[HSEsol] InAuMgS3 (space group R3m) (remark: without LO-TO splitting): highest-frequency Γ mode without LO–TO splitting = 419 cm^-1
[r²SCAN+U] NbFeO4 (space group P21212) (remark: without LO-TO splitting): highest-frequency Γ mode without LO–TO splitting = 821 cm^-1; vs measured: NbFeO4 (monoclinic, ordered wolframite type, P2/c): highest zone-centre phonon 818 cm⁻¹ (powder, Raman)
[r²SCAN+rVV10] CuNd2SbSe5 (space group Pnma) (remark: without LO-TO splitting): highest-frequency Γ mode without LO–TO splitting = 243 cm^-1
[r²SCAN+D4] BiAsO3 (space group Pc) (remark: without LO-TO splitting): highest-frequency Γ mode without LO–TO splitting = 740 cm^-1
[DFT-r2SCAN] Na3PO4 (space group P-43n) (remark: without LO-TO splitting): highest-frequency Γ mode without LO–TO splitting = 1041 cm^-1
[PBE0] SrClF3 (space group P-6m2) (remark: without LO-TO splitting): highest-frequency Γ mode without LO–TO splitting = 497 cm^-1
[r²SCAN+U] MoWO6 (space group P21/c) (remark: without LO-TO splitting): highest-frequency Γ mode without LO–TO splitting = 1052 cm^-1
[r²SCAN+U] triclinic WO3 (remark: without LO-TO splitting): highest-frequency Γ mode without LO–TO splitting = 1074 cm^-1
[DFT-r2SCAN] Ta2RuO6 (space group P42/mnm) (remark: without LO-TO splitting): highest-frequency Γ mode without LO–TO splitting = 852 cm^-1
[r²SCANh] Ti4Hg3BaO12 (space group Im-3) (remark: without LO-TO splitting): highest-frequency Γ mode without LO–TO splitting = 727 cm^-1
[PBE0] TaSc2RbO6 (space group R-3) (remark: without LO-TO splitting): highest-frequency Γ mode without LO–TO splitting = 723 cm^-1
[PBEsol+U] FeCa4O5 (space group C2/m) (remark: without LO-TO splitting): highest-frequency Γ mode without LO–TO splitting = 471 cm^-1
[HSEsol] HfBaP2 (space group I-42d) (remark: without LO-TO splitting): highest-frequency Γ mode without LO–TO splitting = 404 cm^-1
[DFT-r2SCAN] ScC6As (space group P63mc) (remark: without LO-TO splitting): highest-frequency Γ mode without LO–TO splitting = 2055 cm^-1
[DFT-r2SCAN] ZnSiO3 ilmenite (remark: without LO-TO splitting): highest-frequency Γ mode without LO–TO splitting = 794 cm^-1
[DFT-r2SCAN] RbBaTiNbO6 (space group R3m) (remark: without LO-TO splitting): highest-frequency Γ mode without LO–TO splitting = 825 cm^-1
[DFT-HSE06] Nb3TiO6 (space group R-3) (remark: without LO-TO splitting): highest-frequency Γ mode without LO–TO splitting = 767 cm^-1
[DFT-r2SCAN] B2P2O7F2 (space group P3) (remark: without LO-TO splitting): highest-frequency Γ mode without LO–TO splitting = 1260 cm^-1
[DFT-r2SCAN] Y13Gd3O24 (space group P1) (remark: without LO-TO splitting): highest-frequency Γ mode without LO–TO splitting = 587 cm^-1
[DFT-r2SCAN] Tl2AgInSb2Te2Se4 (space group P-3m1) (remark: without LO-TO splitting): highest-frequency Γ mode without LO–TO splitting = 179 cm^-1
[DFT-HSE06] Cu4B4TeSe7 (space group P2) (remark: without LO-TO splitting): highest-frequency Γ mode without LO–TO splitting = 647 cm^-1
[PBE0] Ti3Ca2O8 (space group C2/m) (remark: without LO-TO splitting): highest-frequency Γ mode without LO–TO splitting = 711 cm^-1
[r²SCAN+U] Gd2CuO4 (space group I4/mmm) (remark: without LO-TO splitting): highest-frequency Γ mode without LO–TO splitting = 562 cm^-1; vs measured: highest zone-centre phonon 545 cm⁻¹ (single crystal, 300 K, infrared reflectance)
[r²SCAN+rVV10] La2O4 (space group P-1) (remark: without LO-TO splitting): highest-frequency Γ mode without LO–TO splitting = 932 cm^-1
[DFT-HSE06] CeHf3O8 (space group P-1) (remark: without LO-TO splitting): highest-frequency Γ mode without LO–TO splitting = 742 cm^-1
[r²SCAN+rVV10] InSb2S4Cl (space group C2/m) (remark: without LO-TO splitting): highest-frequency Γ mode without LO–TO splitting = 326 cm^-1
[HSE06+D3] β-As2Te3 (remark: without LO-TO splitting): highest-frequency Γ mode without LO–TO splitting = 226 cm^-1; vs measured: highest zone-centre phonon 198.3 cm⁻¹ (powder, 295 K, Raman scattering)
[DFT-HSE06] Nb8TiZr7O24N8 (space group P1) (remark: without LO-TO splitting): highest-frequency Γ mode without LO–TO splitting = 833 cm^-1
[DFT-HSE06] Nb2HfO7 (space group C2/c) (remark: without LO-TO splitting): highest-frequency Γ mode without LO–TO splitting = 962 cm^-1
[HSEsol] CaLiBr3Cl2 (space group Ima2) (remark: without LO-TO splitting): highest-frequency Γ mode without LO–TO splitting = 384 cm^-1
[DFT-r2SCAN] Mo2Ta2O11 (space group C2/m) (remark: without LO-TO splitting): highest-frequency Γ mode without LO–TO splitting = 1046 cm^-1
[DFT-r2SCAN] Ti2GaLiO6 (space group Cm) (remark: without LO-TO splitting): highest-frequency Γ mode without LO–TO splitting = 772 cm^-1